{"compound": "AlAs", "system": "+2.25% biaxial strain in the (001) plane, other dimensions held", "method": "GW (G0W0 from PBE)", "calculated E_gap [eV]": 1.97, "experimental value": "unstrained AlAs (F-43m): band gap 2.16 eV"}
{"compound": "SnGe", "space_group": "F-43m, #216", "system": "-1.5% biaxial strain in the (110) plane", "method": "DFT-PBE", "calculated E_gap [eV]": 0.00}
{"compound": "cristobalite-type BAsO4", "space_group": "I-4, #82", "system": "+1.5% biaxial strain in the (110) plane", "method": "BLYP", "calculated E_gap [eV]": 4.53}
{"compound": "In2Ag", "space_group": "I4/mmm, #139", "method": "RPBE", "calculated E_gap [eV]": 0.00, "experimental value": "In2Ag (C16, I4/mcm): band gap 0 eV (a metal, no gap)"}
{"compound": "NaLiSiH6", "space_group": "F-43m", "method": "HSE06@PBE", "calculated E_gap [eV]": 2.50}
{"compound": "Sc3Al2N5", "space_group": "R-3m", "system": "-4.5% biaxial strain in the (0001) plane", "method": "DFT-r2SCAN", "calculated E_gap [eV]": 0.36}
{"compound": "anhydrite (CaSO4)", "method": "HSE06@PBE", "calculated E_gap [eV]": 8.11}
{"compound": "ZnMgTe2", "space_group": "Cm, #8", "method": "DFT-r2SCAN", "calculated E_gap [eV]": 2.33}
{"compound": "Ag3Ca3PAs2", "space_group": "P-6, #174", "system": "-1.2% biaxial strain in the (0001) plane", "method": "DFT-PBEsol", "calculated E_gap [eV]": 0.00}
{"compound": "HfSnSiO6", "space_group": "P1, #1", "method": "DFT-PBEsol", "calculated E_gap [eV]": 3.19}
{"compound": "Nb2S3Se", "space_group": "P3m1", "system": "+1% biaxial strain in the (0001) plane", "method": "DFT-r2SCAN", "calculated E_gap [eV]": 0.00}
{"compound": "ZnCdTe2", "space_group": "P-4m2", "system": "+3.6% biaxial strain in the (001) plane", "method": "PBE0", "calculated E_gap [eV]": 2.44}
{"compound": "Ru3CoSi4", "space_group": "Pm, #6", "system": "at 4 GPa", "method": "DFT-PBE", "calculated E_gap [eV]": 0.00}
{"compound": "GaAlSc4N6", "space_group": "C2/m, #12", "system": "on the lattice of Sc4AlInN6", "method": "DFT (LDA)", "calculated E_gap [eV]": 0.59}
{"compound": "MnCr2O4", "space_group": "F-43m", "system": "+1% biaxial strain in the (001) plane", "method": "DFT-r2SCAN", "calculated E_gap [eV]": 1.79, "experimental value": "unstrained MnCr2O4 (Fd-3m): band gap 2.5 eV (single crystal, 10 K, optical conductivity onset from reflectivity)"}
{"compound": "Ga7InP8", "space_group": "P3m1, #156", "system": "+1% biaxial strain in the (0001) plane", "method": "HSE06@PBE", "calculated E_gap [eV]": 1.61}
{"compound": "GaInPAs", "space_group": "Pm, #6", "system": "-1.2% biaxial strain in the (100) plane", "method": "optB88-vdW", "remark": "doubtful: the gap is so narrow that the bands may be crossed or inverted", "calculated E_gap [eV]": 0.08}
{"compound": "SnSi3O8", "space_group": "P3m1, #156", "method": "DFT-r2SCAN", "calculated E_gap [eV]": 3.92}
{"compound": "WSiC2", "space_group": "P3m1", "system": "+2.25% biaxial strain in the (0001) plane, other dimensions held", "method": "LDA (VWN)", "calculated E_gap [eV]": 0.00}
{"compound": "BiInCu6", "space_group": "Pmm2, #25", "method": "DFT (LDA)", "calculated E_gap [eV]": 0.00}
{"compound": "m-HfO2", "method": "HSE06@PBE", "calculated E_gap [eV]": 5.89, "experimental value": "band gap 5.9 eV"}
{"compound": "CsCl-type CsBr", "space_group": "Pm-3m, #221", "system": "on the lattice of CsCl", "method": "DFT (LDA)", "calculated E_gap [eV]": 4.39, "experimental value": "unstrained CsBr (CsCl type, Pm-3m): band gap 7.3 eV (mostly low-temperature values)"}
{"compound": "cubic BiLi3", "space_group": "Fm-3m, #225", "method": "GW (G0W0 from PBE)", "calculated E_gap [eV]": 0.83, "experimental value": "band gap 0.7 eV (thermal gap)"}
{"compound": "HgCd2BeTe4", "space_group": "Pm, #6", "system": "+1.5% biaxial strain in the (010) plane", "method": "PBE0@PBE", "calculated E_gap [eV]": 1.80}
{"compound": "GaAl5N4As2", "space_group": "P3m1", "system": "+1.5% biaxial strain in the (0001) plane", "method": "DFT-r2SCAN", "calculated E_gap [eV]": 0.00}
{"compound": "GaAgSeS", "space_group": "I2_12_12_1, #24", "system": "-2% biaxial strain in the (001) plane", "method": "PBE0@PBE", "calculated E_gap [eV]": 2.53, "experimental value": "GaAgSeS (alloy, I-42d): band gap 2.33 eV (nanostructure, UV-vis absorption edge extrapolation)"}
{"compound": "AlScN2", "space_group": "C2/m, #12", "method": "B3LYP", "calculated E_gap [eV]": 2.37}
{"compound": "Al2GaP3", "space_group": "Cmc2_1, #36", "system": "Cmc21 order with 56% unlike pairs", "method": "HSE06@PBE", "calculated E_gap [eV]": 2.48}
{"compound": "Ge2BiAsTe5", "space_group": "P3m1, #156", "system": "P3m1 order with 30% unlike pairs", "method": "HSEsol", "calculated E_gap [eV]": 0.30}
{"compound": "Cd6S3SeTe2", "space_group": "P3m1", "method": "TASK", "calculated E_gap [eV]": 1.27}
{"compound": "BiCo3Li2O8", "space_group": "R-3m, #166", "method": "DFT-r2SCAN", "calculated E_gap [eV]": 0.76}
{"compound": "altaite (PbTe)", "method": "DFT-r2SCAN", "calculated E_gap [eV]": 1.04, "experimental value": "band gap 0.31 eV (rock salt, 300 K)"}